First-principles data

When AlMo₄N₅ in No. 166 is calculated with DFT-r2SCAN, the theoretical band gap is 0.00 eV.
We ran r2SCAN+U on Ni₃MoO₆ in No. 14 and found that its theoretical band gap is 2.09 eV.
We ran DFT-r2SCAN on orthorhombic Y2TiO5 in Pnma and found that its theoretical band gap is 3.67 eV.
We ran DFT-HSE06 on LaPtNbO₆ in No. 2 and found that its theoretical band gap is 2.10 eV.
When RuPoBr₆ in No. 43 is calculated with r2SCAN+rVV10, the theoretical band gap is 1.11 eV.
We ran DFT-r2SCAN on Nb₁₅Fe₁₆Sb₁₆ in No. 111 and found that its theoretical band gap is 0.00 eV.
When Lu₂B₄O₉ in No. 7 is calculated with DD-r2SCANH with spin-orbit coupling, the theoretical band gap is 8.62 eV.
When alpha-AuSe is calculated with DFT-HSE06, the theoretical band gap is 0.00 eV. In the lab, AuSe (α, C2/m) shows a band gap of 0.6 eV (bulk).
We ran DFT-HSE06 on Cs₄CaCr₃I₁₂ in No. 204 and found that its theoretical band gap is 1.69 eV.
We ran DFT-r2SCAN on SrAu₄S₃ in No. 129 (remark: without spin-orbit coupling) and found that its theoretical band gap is 0.09 eV.
When K₂SiF₆ in No. 225 is calculated with DFT-HSE06, the theoretical band gap is 10.16 eV. When it is measured, the optical gap is 9.6 eV (powder, 7.3 K, exciton peak in synchrotron VUV luminescence excitation spectrum).
When Zn3WO5 in P1 is calculated with DFT-r2SCAN, the theoretical band gap is 0.17 eV.
We ran DFT-HSE06 on Mg₃WN₄ in No. 31 and found that its theoretical band gap is 4.83 eV.
We ran r2SCAN+U on CoAlO₃ in No. 161 and found that its theoretical band gap is 2.53 eV.
When LiBe₂AlO₄ in No. 166 is calculated with DFT-HSE06, the theoretical band gap is 9.02 eV.
When NaVO2 in R-3m is calculated with r2SCAN+U, the theoretical band gap is 1.03 eV.
We ran DFT-HSE06 on BeScON in Pca21 and found that its theoretical band gap is 1.88 eV.
When MgBe8P6 in R-3m is calculated with DFT-HSE06, the theoretical band gap is 0.00 eV.
When Ti₅Si₂O in No. 71 is calculated with DFT-r2SCAN, the theoretical band gap is 0.00 eV.
When CdZn₃Si₄As₈ in No. 1 is calculated with DFT-HSE06, the theoretical band gap is 1.73 eV.
We ran DFT-r2SCAN on Co₆AlGe in No. 123 and found that its theoretical band gap is 0.00 eV.
We ran DD-r2SCANH with spin-orbit coupling on Ba₃In₄O₉ in No. 155 and found that its theoretical band gap is 4.03 eV.
We ran HSEsol on Cs₂CuSbCl₆ in No. 225 and found that its theoretical band gap is 1.67 eV. When Cs2CuSbCl6 (double perovskite, Fm-3m) is measured, the optical gap is 1.5 eV (film, 298 K, direct, UV-Vis Tauc plot).
We ran r2SCAN+rVV10 on ordered CuTe₀.₅S₁.₅ in No. 2 (NM calculation) and found that its theoretical band gap is 0.37 eV.